DFT results

## trigonal ZnHg2SSe2 [P3m1, No. 156], under an applied pressure of 6 GPa
hybrid DFT (HSE06) results
near-Fermi-level density of states (DOS, window half-width ≈ 0.2 eV): 0.280 states/eV per atom

## Hf3Ga2 [P4/mbm], +3% biaxial strain in the (001) plane, other dimensions held
WC results
near-Fermi-level density of states (DOS, window half-width ≈ 0.2 eV): 1.100 states/eV per atom

## TaCo6Cu [P4/mmm], +2% uniaxial strain along [001]
DFT (r2SCAN) results
near-Fermi-level density of states (DOS, window half-width ≈ 0.2 eV): 0.674 states/eV per atom
spin polarisation in the vicinity of the Fermi level: -83.06 %
largest single-site spin moment (m_max): 1.793 μB

## tetragonal Au5Zn3 [P4/mmm, No. 123], +1.5% equibiaxial strain in (001), other strain components zero
hybrid DFT (HSE06) results
near-Fermi-level density of states (DOS, window half-width ≈ 0.2 eV): 0.197 states/eV per atom

## tetragonal VNi [P4/mmm, No. 123]
WC results
near-Fermi-level density of states (DOS, window half-width ≈ 0.2 eV): 0.941 states/eV per atom
Fermi-surface average of vF: 3.624 10⁵ m/s

## MoSi2-type Ti2Pd, +1.5% shear, axes [100] and [001]
DFT-PBEsol results
near-Fermi-level density of states (DOS, window half-width ≈ 0.2 eV): 0.621 states/eV per atom
Fermi-surface average of vF: 4.233 10⁵ m/s
elastic strain energy: 0.948 meV atom⁻¹
shearing stress: 1.369 GPa

## ε-W2C, uniaxial strain ∥ [0001]: -0.8%
DFT-PBEsol results
near-Fermi-level density of states (DOS, window half-width ≈ 0.2 eV): 0.563 states/eV per atom
elastic strain energy: 0.908 meV atom⁻¹
σ_uniaxial (tensile > 0): -2.846 GPa

## tetragonal AuCu2AsSe4 [P-42m, No. 111]
DFT (r2SCAN) results
near-Fermi-level density of states (DOS, window half-width ≈ 0.2 eV): 0.682 states/eV per atom

## rhombohedral LuNi4Ga2Al [R-3m, No. 166], +1% equibiaxial strain in (10-10), other strain components zero
hybrid DFT (HSE06) results
near-Fermi-level density of states (DOS, window half-width ≈ 0.2 eV): 0.335 states/eV per atom
elastic strain energy: 2.388 meV atom⁻¹
half-trace of the in-plane stress tensor (compression negative): 2.636 GPa

## hexagonal Sc2NbB6 [P6/mmm, No. 191], +5.4% shear, axes [11-20] and [1-100]
WC results
near-Fermi-level density of states (DOS, window half-width ≈ 0.2 eV): 0.190 states/eV per atom

## tetragonal UGeS [I4/mmm, No. 139]
DFT-PBEsol results
near-Fermi-level density of states (DOS, window half-width ≈ 0.2 eV): 1.439 states/eV per atom
spin polarisation in the vicinity of the Fermi level: 67.16 %
largest single-site spin moment (m_max): 1.616 μB
Voigt–Reuss–Hill shear modulus: 76.71 GPa
Young's modulus (Voigt–Reuss–Hill average): 187.2 GPa
elastic stiffness c11: 209.3 GPa
lab value: UGeS (P4/nmm): ordered moment = 1.26 μB (for U, 4 K, neutron powder diffraction)

## tetragonal PdIn3Bi3 [I4mm, No. 107]
hybrid DFT (HSE06) results
remark: doubtful
near-Fermi-level density of states (DOS, window half-width ≈ 0.2 eV): 0.409 states/eV per atom

## orthorhombic ZrMnIr [Imma, No. 74], biaxial ε∥ = +1.5%, (001) plane
DFT (LDA) results
near-Fermi-level density of states (DOS, window half-width ≈ 0.2 eV): 1.053 states/eV per atom
largest single-site spin moment (m_max): 1.958 μB

## rhombohedral ordered Mo1.5W1.5Si [R32, No. 155], biaxial ε∥ = +1%, (0001) plane
DFT (r2SCAN) results
near-Fermi-level density of states (DOS, window half-width ≈ 0.2 eV): 0.440 states/eV per atom
elastic strain energy: 4.222 meV atom⁻¹
half-trace of the in-plane stress tensor (compression negative): 4.594 GPa

## orthorhombic CaPdMn [Imma, No. 74]
DFT (r2SCAN) results
remark: not the ground state
near-Fermi-level density of states (DOS, window half-width ≈ 0.2 eV): 0.636 states/eV per atom
spin polarisation in the vicinity of the Fermi level: -50.79 %
largest single-site spin moment (m_max): 3.808 μB

## CrOs3 [Pmmn]
DFT-PBEsol results
near-Fermi-level density of states (DOS, window half-width ≈ 0.2 eV): 0.793 states/eV per atom
Voigt–Reuss–Hill shear modulus: 232.0 GPa
Young's modulus (Voigt–Reuss–Hill average): 581.1 GPa
Poisson's ratio νH in the Hill approximation: 0.252
polycrystalline longitudinal elastic wave velocity vl: 6.003 km/s
polycrystalline transverse sound velocity: 3.455 km/s

## tetragonal YCr2Si2 [I4/mmm, No. 139]
PBEsol+SOC results
near-Fermi-level density of states (DOS, window half-width ≈ 0.2 eV): 0.440 states/eV per atom
largest single-site spin moment (m_max): 1.852 μB
largest magnitude of the atomic orbital moment μL: 0.010 μB

## FePd6Ni2 [Fmmm]
DFT-PBEsol results
near-Fermi-level density of states (DOS, window half-width ≈ 0.2 eV): 0.895 states/eV per atom
spin polarisation in the vicinity of the Fermi level: -54.09 %
largest single-site spin moment (m_max): 3.149 μB

## hcp Lu, uniaxial strain ∥ [11-20]: -1.5%
WC results
near-Fermi-level density of states (DOS, window half-width ≈ 0.2 eV): 1.732 states/eV per atom
Fermi-surface average of vF: 2.888 10⁵ m/s

## γ-TiAl
DFT (LDA) results
near-Fermi-level density of states (DOS, window half-width ≈ 0.2 eV): 0.949 states/eV per atom
Fermi-surface average of vF: 3.538 10⁵ m/s

## trigonal Hf2VS2Se4 [P3m1, No. 156]
r2SCAN+rVV10 results
near-Fermi-level density of states (DOS, window half-width ≈ 0.2 eV): 0.237 states/eV per atom
spin polarisation in the vicinity of the Fermi level: 73.19 %
largest single-site spin moment (m_max): 1.428 μB

## monoclinic PbHg4Se2Te3 [C2/m, No. 12]
v2-sregTM results
near-Fermi-level density of states (DOS, window half-width ≈ 0.2 eV): 0.332 states/eV per atom

## trigonal Hg7Ag2 [P-31m, No. 162], in the unit cell of Au7Ag2
DFT (r2SCAN) results
near-Fermi-level density of states (DOS, window half-width ≈ 0.2 eV): 0.289 states/eV per atom

## monoclinic YbPt5 [Cm, No. 8]
DFT (r2SCAN) results
near-Fermi-level density of states (DOS, window half-width ≈ 0.2 eV): 0.774 states/eV per atom